Calculated properties

* orthorhombic PbRb2O3 in Cmc21: PBEsol density ρ 5.849 g/cm3, average nearest-neighbor distance 2.335 Å, cell length a 10.93 Å, unit-cell parameter b 7.316 Å, lattice constant c 6.051 Å, avg. NN distance at the Rb site (6 neighbors) 2.945 Å; vs lab value: a = 10.84, b = 7.49, c = 6.01 Å (on the paper's own axes); PbRb2O3 (Pnma): density 5.84 g/cm³ (single crystal, X-ray density, X-ray diffraction)
* hexagonal ZnLi3 in P63/mmc: r2SCAN density ρ 2.154 g/cm3, average nearest-neighbor distance 2.778 Å, cell length a 5.718 Å, lattice constant c 4.694 Å, avg. NN distance at the Li site (12 neighbors) 2.870 Å
* YInSc2Te2 in P4mm: r2SCAN density ρ 5.732 g/cm3, average nearest-neighbor distance 3.037 Å, average distance d_avg from Y to the 5 nearest atoms 3.269 Å, average distance d_avg from In to the 5 nearest atoms 3.264 Å
* monoclinic ZnAg2GeSe2Te2 in C2: r2SCAN density ρ 5.773 g/cm3, average nearest-neighbor distance 2.530 Å, cell length a 14.00 Å, unit-cell parameter b 5.891 Å, lattice constant c 5.866 Å, angle β between the conventional lattice vectors a and c 114.2 degrees
* orthorhombic GaPdPtMg in Pmmm: r2SCAN density ρ 10.99 g/cm3, average nearest-neighbor distance 2.696 Å, cell length a 3.534 Å, unit-cell parameter b 4.073 Å, lattice constant c 4.151 Å, avg. NN distance at the Ga site (12 neighbors) 2.777 Å
* Na2MoO2Se2 in C2/c: PBEsol density ρ 3.645 g/cm3, average nearest-neighbor distance 2.093 Å, cell length a 11.59 Å, unit-cell parameter b 6.612 Å, lattice constant c 9.320 Å, angle β between the conventional lattice vectors a and c 122.2 degrees
* PbSi4C5 in I-4: r2SCAN density ρ 5.453 g/cm3, average nearest-neighbor distance 1.922 Å, cell length a 7.136 Å, lattice constant c 4.540 Å, avg. NN distance at the Pb site (4 neighbors) 2.227 Å
* rhombohedral Cd3BeSTe3 in R3m: r2SCAN density ρ 5.366 g/cm3, average nearest-neighbor distance 2.585 Å, cell length a 4.345 Å, lattice constant c 43.23 Å, avg. NN distance at the Be site (4 neighbors) 2.562 Å
* tetragonal Cd2K2F4BrCl in I4mm: r2SCAN density ρ 3.741 g/cm3, average nearest-neighbor distance 2.371 Å, cell length a 5.988 Å, lattice constant c 12.24 Å, avg. NN distance at the K site (4 neighbors) 2.665 Å
* orthorhombic silicon(IV) oxide in Pbca: r2SCAN density ρ 4.139 g/cm3, average nearest-neighbor distance 1.754 Å, cell length a 4.674 Å, unit-cell parameter b 8.276 Å, lattice constant c 4.985 Å, avg. NN distance at the Si site (6 neighbors) 1.775 Å; vs lab value: SiO2 (phase not stated): density 2.65 g/cm³ (crystalline)
* monoclinic ZnGaLa in C2/m: r2SCAN density ρ 6.735 g/cm3, average nearest-neighbor distance 2.780 Å, cell length a 10.72 Å, unit-cell parameter b 4.629 Å, lattice constant c 7.603 Å, angle β between the conventional lattice vectors a and c 134.3 degrees
* MgGe2S2Se in Immm: r2SCAN density ρ 4.306 g/cm3, average nearest-neighbor distance 2.687 Å, cell length a 3.853 Å, unit-cell parameter b 5.426 Å, lattice constant c 11.53 Å, avg. NN distance at the Ge site (6 neighbors) 2.741 Å
* tetragonal CuNiZr in I4mm: r2SCAN density ρ 8.006 g/cm3, average nearest-neighbor distance 2.645 Å, cell length a 3.301 Å, lattice constant c 8.124 Å, avg. NN distance at the Zr site (10 neighbors) 2.706 Å
* GaAl2B2P5 in R3m: r2SCAN density ρ 2.954 g/cm3, average nearest-neighbor distance 2.141 Å, cell length a 3.607 Å, lattice constant c 44.92 Å, mean radius of the first coordination shell around the phosphorus site 2.217 Å
* cubic V4NbMo in F-43m: r2SCAN density ρ 7.433 g/cm3, average nearest-neighbor distance 2.637 Å, cell length a 7.053 Å, avg. NN distance at the Mo site (16 neighbors) 2.957 Å
* cubic tricopper nitride, ε_biax = +1.6% in the (110) plane: HSE06 density ρ 6.012 g/cm3, average nearest-neighbor distance 1.917 Å, min. N–1NN distance 1.909 Å, longest N–X distance (X = first-shell neighbor) 1.940 Å, strain perpendicular to the (110) plane -1.623 %; vs lab value: unstrained Cu3N (Pm-3m): density 5.84 g/cm³ (298 K)